First-principles data

InBi2SbTe6, two-dimensional structure by HSE06@PBE -> calculated smallest direct gap 1.220 eV
MoTeSe, two-dimensional structure by rev-vdW-DF2 -> calculated smallest direct gap 1.247 eV
rhombohedral TiBaO3 (R3m, no. 160), -1.5% biaxial strain in the (0001) plane by GLLB-SC -> calculated smallest direct gap 4.353 eV; vs experiment: unstrained TiBaO3 (P4mm): smallest direct gap = 3.05 eV (298 K, optical absorption)
MoWS2Se2 (P-6m2, no. 187), +1% biaxial strain in the (0001) plane, other dimensions held by PBEsol+D3(BJ)-ATM -> calculated smallest direct gap 1.148 eV; vs experiment: MoWS2Se2 (alloy, P63/mmc): optical gap = 1.74 eV (nanostructure, UV-Vis absorbance)
SnHfPb2O6 (R3m, no. 160) by GGA-PBEsol -> calculated smallest direct gap 2.969 eV
MoSSe (P-6m2), +2.4% biaxial strain in the (0001) plane by GFN1-xTB (tight binding) (remark: doubtful: it relaxed to a cell whose proportions differ from the given one's by over 8%) -> calculated smallest direct gap 0.380 eV
orthorhombic tridymite (SiO2) (C2221), -0.75% biaxial strain in the (001) plane by GGA-PBE -> calculated smallest direct gap 6.298 eV; vs experiment: unstrained SiO2 (P42/mnm): optical gap = 8.75 eV (single crystal, 290 K, optical absorption threshold)
ordered In0.5Al0.5N (P3m1, no. 156), -2% biaxial strain in the (10-10) plane by GGA-PBEsol -> calculated smallest direct gap 0.993 eV; vs experiment: In0.5Al0.5N (alloy, wurtzite, P63mc): optical gap = 2.56 eV (film, sputtered on sapphire, degenerate n-type 10^20-10^21 cm-3, Burstein-Moss shifted)
Cu2InGaO4 (Imm2) by HSE -> calculated smallest direct gap 2.075 eV
ScMgSe2I (I-4m2, no. 119), +0.75% shear strain between [001] and [100] by GLLB-SC -> calculated smallest direct gap 3.783 eV
Al3P2As (Imm2), +1.6% biaxial strain in the (001) plane by GW (G₀W₀@PBE) -> calculated smallest direct gap 2.340 eV
ordered CdSe0.6Te0.4 (Imm2, no. 44), +3.38% shear strain between [100] and [001] by PBE0@PBE -> calculated smallest direct gap 1.530 eV; vs experiment: CdSe0.6Te0.4 (hexagonal, P63mc): band gap = 1.55 eV (film, optical absorption)
Sn2NBr, two-dimensional structure by HSE06@PBE -> calculated smallest direct gap 1.195 eV
SnGeS2, sheet by PBE0@PBE -> calculated smallest direct gap 2.740 eV
t-HfO2, +0.8% uniaxial strain along [100] by GW (G₀W₀@PBE) -> calculated smallest direct gap 6.205 eV; vs experiment: unstrained HfO2 (monoclinic, P21/c): smallest direct gap = 5.61 eV (powder, 300 K, diffuse reflectance)
ordered W0.5Mo0.5Se2 (P-6m2, no. 187), +1.2% biaxial strain in the (0001) plane by rev-vdW-DF2 -> calculated smallest direct gap 1.149 eV; vs experiment: unstrained W0.5Mo0.5Se2 (alloy, P63/mmc): smallest direct gap = 1.6 eV (80 K, reflectance)
monoclinic NaOH (P21/m) by GW (G₀W₀@PBE) -> calculated smallest direct gap 5.866 eV
GeO2 (P4_2/nmc, no. 137) by HSE -> calculated smallest direct gap 3.975 eV; vs experiment: GeO2 (rutile, P42/mnm): band gap = 4.68 eV (10 K, optical absorption)
Ga7InSe7S (P3m1, no. 156) by HSE06@PBE -> calculated smallest direct gap 1.613 eV
PbBaO2 (P4/mmm, no. 123) by r²SCAN -> calculated smallest direct gap 0.936 eV
calcite-type GaBO3, +3% biaxial strain in the (0001) plane by r²SCAN -> calculated smallest direct gap 3.756 eV
W2Mo2S3Se5 (P3m1), at 6 GPa by GFN1-xTB (tight binding) -> calculated smallest direct gap 1.413 eV
ordered In0.8Al0.2As (Cm, no. 8), +3% uniaxial strain along [010] by r2SCANh -> calculated smallest direct gap 0.862 eV
MgGeP2 (Pna2_1, no. 33) by HSE06@PBE -> calculated smallest direct gap 2.349 eV; vs experiment: MgGeP2 (sphalerite, F-43m): band gap = 2.0 eV